At the r2SCAN level, Hg2Pt2Ga [Immm] shows a V/N of 18.9 Å³ per atom.
When C16H12O2 (P21/c) is measured, the volume is 9.80 Å³/atom (293 K, diffraction). According to SevenNet-l3i5+D3(BJ) (machine-learned potential), monoclinic C16H12O2 [P21/c] has a V/N of 9.3 Å³ per atom.
In the lab, LaRbS2 (R-3m) shows a volume of 30.54 Å³/atom (293 K, diffraction). According to MACE-MPA-0 (machine-learned potential), hexagonal LaRbS2 [P63/mmc] has a V/N of 31.4 Å³ per atom.
At the LDA level, 2H-vanadium disulfide (remark: doubtful) shows a V/N of 15.8 Å³ per atom.